We ran vdW-DF-cx on ordered W0.25Mo0.75Se2 (P-6m2, no. 187) (applied [0001]–[11-20] shear of +3%) and found that its computed minimum direct band gap is 1.370 eV.
When AlNbC2 (P63mc) is calculated with DFT-LDA (remark: doubtful: the gap is so narrow that the bands may be inverted), the hole conductivity effective mass (directional harmonic mean) is 0.539 m_e.
We ran hybrid DFT (HSE06) on ordered Zr0.5Ti0.5O2 (P2/c, no. 13) ((010)-plane biaxial strain: +1%) (remark: doubtful: the step to a band edge, which was taken from another method's bands, may not hold here) and found that its computed band-gap energy is 4.42 eV. In experiments on unstrained Zr0.5Ti0.5O2 (alloy, Pbcn), the band gap is 3.65 eV (diffuse reflectance at room temperature).
We ran SevenNet-0 (machine-learned potential) on Si3GeO8 (Pmmm) and found that its formation enthalpy is -2.37 eV atom⁻¹.